Computed values

| Compound | Symmetry | System | Method | Atomic volume [A^3/atom] | experiment |
|---|---|---|---|---|---|
| Y3Sc3AsTe5 | Cm, monoclinic | - | r²SCAN | 26.9 | - |
| A15 Cr3Pt | - | +0.75% equibiaxial strain in (111) | r²SCAN | 12.5 | unstrained Cr3Pt (Pm-3n): volume = 13.08 Å³/atom (diffraction) |
| BaAg2GeS3Se | P21 | -2% biaxial strain in the (100) plane | PBEsol | 23.5 | - |
| PtTa2S4Se2 | C2/m, monoclinic | pressure: 1.5 GPa | rev-vdW-DF2 | 19.5 | - |
| IrCu5 | R32, rhombohedral | - | HSE06 | 12.4 | - |
| InGa5P2Sb4 | P3m1 | at 3 GPa | MACE-MPA-0 (machine-learned potential) | 26.4 | - |
| Ga6As3P2Sb | Cm, monoclinic | +2% strain applied along the [001] axis | r²SCAN | 23.3 | - |
| Ru3Co5 | Cmmm | - | PBEsol | 11.3 | - |
| Pt2Ni3Pb4 | P3m1, trigonal | - | r²SCAN | 19.0 | - |
| AgPtAu6 | I4/mmm, tetragonal | +1.5% equibiaxial strain in (110) | r²SCAN | 17.3 | - |
| W3S2Se2Te2 | P3m1, trigonal | - | MACE-MPA-0+D3(BJ) (machine-learned potential) | 21.4 | - |
| WMo2Pt2 | I4mm, tetragonal | - | PET-OMat-S (machine-learned potential) | 15.8 | - |
| W4S2Te3Se3 | Pm, monoclinic | - | LDA | 20.7 | - |
| rock-salt LaN | - | pressure: 3 GPa | PBEsol | 17.7 | LaN (Fm-3m) at ambient pressure: volume = 18.30 Å³/atom (diffraction) |
| Sc3GeN | Pm-3m | at 6 GPa | HSE06 | 15.6 | - |
| AuSnBi | I4mm, tetragonal | - | rev-vdW-DF2 | 25.1 | - |
| In2GeTe | I-42d, tetragonal | - | PBEsol | 32.2 | - |
| Cs2InCl5 | P4/mmm, tetragonal | - | r²SCAN | 36.1 | - |
| Rb2CdGeSe4 | I-4, tetragonal | I-4 ordered phase, 100% dissimilar pairs | SevenNet-0+D3(BJ) (machine-learned potential) | 31.0 | - |
| C2N2S2Se | Pnma, orthorhombic | - | rVV10 | 19.1 | volume = 20.37 Å³/atom (diffraction) |
| LuScH2Br4 | P-6m2, hexagonal | - | SevenNet-l3i5+D3(BJ) (machine-learned potential) | 19.8 | - |
| V6AlGa | P-4m2 | - | PET-OMat-S (machine-learned potential) | 13.8 | - |
| Hf5Ga3 | P63/mcm, hexagonal | - | r²SCAN | 19.4 | volume = 19.48 Å³/atom (diffraction) |
| Eu3MgPt4 | P4/mmm, tetragonal | - | PET-OMat-S (machine-learned potential) | 21.4 | - |
| AgCu3Au3In | P-6m2, hexagonal | pressure: 3 GPa | PBEsol | 15.2 | - |
| Mn3B | I-42m | - | MACE-MPA-0 (machine-learned potential) | 9.4 | - |
| Sc2TaFe2 | Cmmm | - | r2SCAN+rVV10 | 17.0 | - |
| Ag2CdSnTeS2Se | Cm, monoclinic | - | PBEsol | 26.6 | - |
| Ti2Co5NiAl4 | I4/mmm | - | OFR2 | 11.8 | - |
| rock-salt InP | Fm-3m | +1.6% uniaxial strain along [110] | r²SCAN | 20.9 | unstrained InP (F-43m): volume = 25.03 Å³/atom (diffraction) |
| La4Pt2Pd2As3P | C2, monoclinic | +1% equibiaxial strain in (001) | r²SCAN | 22.4 | - |
| AlB2-type MgB2 | P6/mmm, hexagonal | - | LDA | 9.4 | volume = 9.68 Å³/atom (diffraction) |